First-principles data

When L21 NbRu2Al (-0.8% uniaxial strain along [001]) is calculated with HSE, the volume per atom is 14.3 Å^3/atom. Measurements on unstrained NbRu2Al (Fm-3m) find a volume of 14.43 Å³/atom (diffraction).
When magnetite (Fe3O4) (Fd-3m) (at 15 GPa) is calculated with r²SCAN (remark: doubtful: the run may have ended in a false, metastable or unconverged electronic or spin state), the net magnetization is 2.00 μB per atom. In the lab, Fe3O4 (Fd-3m) at ambient pressure shows a saturation moment per atom of 0.586 μB (approximate).